SrCoS$_{2}$O$_{8}$ (C2/m); r2SCAN meta-GGA; magnetization M: 0.25 μB per atom
vanadium dioxide (P6$_{3}$mc); HSE12s; magnetization M: 0.33 μB per atom
L12 VPd$_{3}$, (111)-plane biaxial strain: +1.6%; optB88-vdW (remark: not the ground state); magnetization M: 0.32 μB per atom
manganese indium gallium carbide (Mn$_{6}$InGaC$_{2}$) (Fm$\bar{3}$m); AM05; magnetization M: 1.55 μB per atom
TiAuZn intermetallic (P4mm); DFT (PBEsol) (remark: doubtful: two programs disagree under PBEsol); magnetization M: 0.07 μB per atom
Gd$_{2}$Ni$_{2}$GeSi (P$\bar{6}$m2); HISS; magnetization M: 2.56 μB per atom
SmIr2Si2 (I4/mmm); HSE06 hybrid DFT; magnetization M: 1.19 μB per atom
AuCrO2 (R-3m); DFT (PBEsol) (remark: not the ground state); magnetization M: 0.75 μB per atom
MnIn$_{2}$ intermetallic (P4/mmm); DFT (PBEsol); magnetization M: 0.71 μB per atom
EuAg3Ga (I4mm); LDA (VWN); magnetization M: 1.41 μB per atom
MoCo3 (Pm-3m); OFR2; magnetization M: 0.22 μB per atom
CrNi$_{5}$ intermetallic (Cmmm); DFT-LDA; magnetization M: 0.00 μB per atom
CrFe2ScN (P4/mmm), on the lattice of MoFe2ScN; DFT (PBEsol); magnetization M: 0.29 μB per atom
Fe3Al2Pb (P-3m1); LDA (VWN); magnetization M: 0.16 μB per atom
L12 Ni$_{3}$Pd (Pm$\bar{3}$m); r2SCAN meta-GGA; magnetization M: 0.69 μB per atom [expt.: Ni0.75Pd0.25 (alloy, Fm-3m): saturation moment per atom = 0.59 μB]
Hf$_{2}$VSSe$_{5}$ (P3m1), lattice fixed to that of Hf$_{2}$SnSSe$_{5}$; r²SCAN+rVV10; magnetization M: 0.11 μB per atom
BaMn$_{2}$Bi$_{2}$ intermetallic (I4/mmm), at a pressure of 0.5 GPa; DFT (PBEsol); magnetization M: 0.00 μB per atom
MoNbAl$_{6}$ intermetallic (C2/m); LAK; magnetization M: 0.08 μB per atom
manganese gallium carbide (Mn$_{3}$GaC) (Pm$\bar{3}$m); DFT (PBEsol); magnetization M: 0.77 μB per atom [expt.: saturation moment per atom = 0.6622 μB (powder, in a saturating field, 4.2 K, high-field magnetisation)]
CoNi$_{3}$ intermetallic (I4/mmm); r²SCAN+rVV10; magnetization M: 0.99 μB per atom [expt.: Co0.25Ni0.75 (alloy, fcc, Fm-3m): saturation moment per atom = 0.876 μB (298 K)]
TiFeNiAl (F-43m), +4.5% biaxial strain in the (001) plane, other dimensions held; mBEEF; magnetization M: 0.25 μB per atom
NiIr$_{3}$Co$_{4}$ intermetallic (C222); HISS; magnetization M: 1.32 μB per atom
K2SrCdNiS4 (Cm); BEEF-vdW; magnetization M: 0.22 μB per atom
Fe3N2 (I4/mmm); r2SCAN meta-GGA (remark: not the ground state); magnetization M: 0.00 μB per atom